hexagonal ReRu₃ (P6₃/mmc) | LDA+SOC (remark: doubtful) | density of states N(E) averaged over approximately EF ± 0.2 eV 0.701 states/eV per atom
hexagonal ScTiZr₆ (P6̄m2) | r2SCAN | density of states N(E) averaged over approximately EF ± 0.2 eV 0.716 states/eV per atom
orthorhombic Mg₄Sn₃ (Immm) | r2SCAN+SOC | density of states N(E) averaged over approximately EF ± 0.2 eV 0.368 states/eV per atom
tetragonal Sn₂HgS₃ (I4/mmm) | SCAN+rVV10 | density of states N(E) averaged over approximately EF ± 0.2 eV 0.276 states/eV per atom
trigonal In₂Al₂NAs₃ (P3m1) | vdW-DF-C09 | density of states N(E) averaged over approximately EF ± 0.2 eV 0.100 states/eV per atom
orthorhombic BaIr₂Ga₅ (Immm), +3% shear deformation between [001] and [100] | HSE06 | density of states N(E) averaged over approximately EF ± 0.2 eV 0.356 states/eV per atom
Ag2Au (P-3m1) | r2SCAN-L | density of states N(E) averaged over approximately EF ± 0.2 eV 0.275 states/eV per atom | average Fermi velocity 13.06 10⁵ m/s
tetragonal IrSn₂ (I4/mcm) | r2SCAN | density of states N(E) averaged over approximately EF ± 0.2 eV 0.329 states/eV per atom
KNbS3 (Pm-3m) | HSE06 | density of states N(E) averaged over approximately EF ± 0.2 eV 0.235 states/eV per atom
bcc thallium | LDA | density of states N(E) averaged over approximately EF ± 0.2 eV 0.423 states/eV per atom | average Fermi velocity 13.45 10⁵ m/s | Voigt–Reuss–Hill shear modulus 7.76 GPa | modulus of elasticity (Hill average) 21.98 GPa | c11 48.41 GPa | c12 41.71 GPa [experiment: C11 43 GPa (at 523 K, by inelastic neutron scattering), C12 39 GPa (at 523 K, by inelastic neutron scattering); Tl (hcp, P63/mmc): Young's modulus 7.94 GPa; Tl (hexagonal, P63/mmc): shear modulus 2.8 GPa]
rhombohedral HfTaV₂O₆ (R3) | WC (remark: not the ground state) | density of states N(E) averaged over approximately EF ± 0.2 eV 0.446 states/eV per atom | spin polarization around the Fermi energy 8.18 % | maximum site-projected spin moment 2.120 μB
orthorhombic Ti₃Sn, at 8 gigapascals | HISS | density of states N(E) averaged over approximately EF ± 0.2 eV 0.551 states/eV per atom
tetragonal VAg₆In (P4/mmm) | optB88-vdW (remark: not the ground state) | density of states N(E) averaged over approximately EF ± 0.2 eV 0.517 states/eV per atom | spin polarization around the Fermi energy 22.72 % | maximum site-projected spin moment 2.574 μB
tetragonal VCuGa₂ (P4/mmm) | r2SCAN | density of states N(E) averaged over approximately EF ± 0.2 eV 0.297 states/eV per atom | average Fermi velocity 4.792 10⁵ m/s | Voigt–Reuss–Hill shear modulus 82.73 GPa | modulus of elasticity (Hill average) 209.6 GPa | c11 249.5 GPa | c12 96.17 GPa
TiPd2 (I4/mmm), -1.5% uniaxial strain along [100] | PBEsol | density of states N(E) averaged over approximately EF ± 0.2 eV 0.655 states/eV per atom | average Fermi velocity 3.399 10⁵ m/s | elastic strain energy -2.211 meV atom⁻¹ | tension-positive uniaxial stress 2.024 GPa
A15 Mo3Si (Pm-3n), +3% biaxial strain in the (001) plane | rMS-RPBEl | density of states N(E) averaged over approximately EF ± 0.2 eV 0.512 states/eV per atom
tetragonal W₃Al (P4/mmm), at the lattice parameters of Nb₃Al | LDA | density of states N(E) averaged over approximately EF ± 0.2 eV 0.921 states/eV per atom | average Fermi velocity 3.218 10⁵ m/s
BaCuSeO6 (P312), on the lattice of BaCuTeO6 | PBEsol | density of states N(E) averaged over approximately EF ± 0.2 eV 0.596 states/eV per atom
tetragonal dihafnium silicide (I4/mcm), uniaxial [100] strain of -3% | SCAN | density of states N(E) averaged over approximately EF ± 0.2 eV 0.395 states/eV per atom
hexagonal TaNiGa (P6̄2m), under biaxial strain of +1% in the (0001) plane | TM | density of states N(E) averaged over approximately EF ± 0.2 eV 0.487 states/eV per atom
orthorhombic Hf₄Mn (Ibam), under biaxial strain of -0.5% in the (001) plane | r2SCAN | density of states N(E) averaged over approximately EF ± 0.2 eV 0.988 states/eV per atom | spin polarization around the Fermi energy -6.59 % | maximum site-projected spin moment 1.756 μB
monoclinic Ag₂Cu₃CoSn₂ (Pm) | r2SCAN-L | density of states N(E) averaged over approximately EF ± 0.2 eV 0.513 states/eV per atom
Fe5CoPd2Ni2 (P4/mmm), -2% biaxial strain in the (001) plane | PBEsol | density of states N(E) averaged over approximately EF ± 0.2 eV 0.828 states/eV per atom | spin polarization around the Fermi energy -52.00 % | maximum site-projected spin moment 2.849 μB | direction-averaged in-plane stress σip (positive for tension) -4.449 GPa
trigonal barium disilicide (P3̄m1), under biaxial strain of +1.5% in the (112̄0) plane | HSE06 | density of states N(E) averaged over approximately EF ± 0.2 eV 0.194 states/eV per atom | average Fermi velocity 6.657 10⁵ m/s
monoclinic Ag₅Al₃ (C2/m) | r2SCAN | density of states N(E) averaged over approximately EF ± 0.2 eV 0.244 states/eV per atom
hexagonal Zr₂S (P6₃/mmc), at 10 gigapascals | PBEsol | density of states N(E) averaged over approximately EF ± 0.2 eV 0.453 states/eV per atom
rhombohedral BaCa₂Ag₂Ga₂ (R3̄m) | rSCAN | density of states N(E) averaged over approximately EF ± 0.2 eV 0.754 states/eV per atom
Cr2B3 (Cmcm) | OFR2 | density of states N(E) averaged over approximately EF ± 0.2 eV 0.625 states/eV per atom
rhombohedral Rh₃Pt₂ (R3̄m) | r2SCAN | density of states N(E) averaged over approximately EF ± 0.2 eV 1.415 states/eV per atom
TbPdC2 (Amm2), on the lattice of TbNiC2 | HSE06 | density of states N(E) averaged over approximately EF ± 0.2 eV 0.171 states/eV per atom | spin polarization around the Fermi energy 2.81 % | maximum site-projected spin moment 5.992 μB
cubic perovskite BaVO₃ | LDA | density of states N(E) averaged over approximately EF ± 0.2 eV 0.355 states/eV per atom | spin polarization around the Fermi energy 7.99 % | maximum site-projected spin moment 0.209 μB
tetragonal dimolybdenum nitride (P4₂/mnm) | PBEsol | density of states N(E) averaged over approximately EF ± 0.2 eV 0.708 states/eV per atom